Ca6SeTe2S3 (C2); HSE; mixing energy relative to Ca6SeTe5 and Ca6SeS5 in the C2/m structure: 47.30 meV atom⁻¹
triclinic Cd4GaP7 (P1), short dopant–dopant distance; GGA-PBEsol (remark: doubtful); binding energy E_b of the defect pair (negative for attraction): -0.135 eV
orthorhombic Rh2Ir3Pt3 (C222); r²SCAN; density of states within about 0.4 eV of the Fermi energy: 1.215 states/eV per atom; arithmetic mean of the Voigt and Reuss shear moduli: 156.2 GPa; modulus of elasticity (Hill average): 402.2 GPa; mixing energy relative to RhPt3 and RhIr3 in the I4/mmm structure: 34.49 meV atom⁻¹; Poisson's ratio (Hill): 0.287; longitudinal sound velocity v_l (polycrystalline): 5.162 km s⁻¹
monoclinic In5GaP6 (Pm); HSE; volume per atom: 25 A^3/atom
Co3Si (P63/mmc), V substituting for Si, 1 in 6; mBEEF; density of states within about 0.4 eV of the Fermi energy: 0.878 states/eV per atom
triclinic PtTeCl2 (P-1); r2SCAN+rVV10; volume per atom: 24 A^3/atom
ScZr2InN (P4/mmm), neutral O interstitial, 30-atom cell; r²SCAN; maximum atomic displacement in the host lattice: 0.263 Å
monoclinic YBiO3 (C2/c), Sn substitutional on Bi, 1 of 8 replaced; HISS (remark: doubtful); theoretical maximum gap around the Fermi energy: 2.090 eV [experiment: YBiO3 (defective fluorite-type cubic, Fm-3m): smallest direct gap = 3.6 eV (film, spectroscopic ellipsometry and optical transmission)]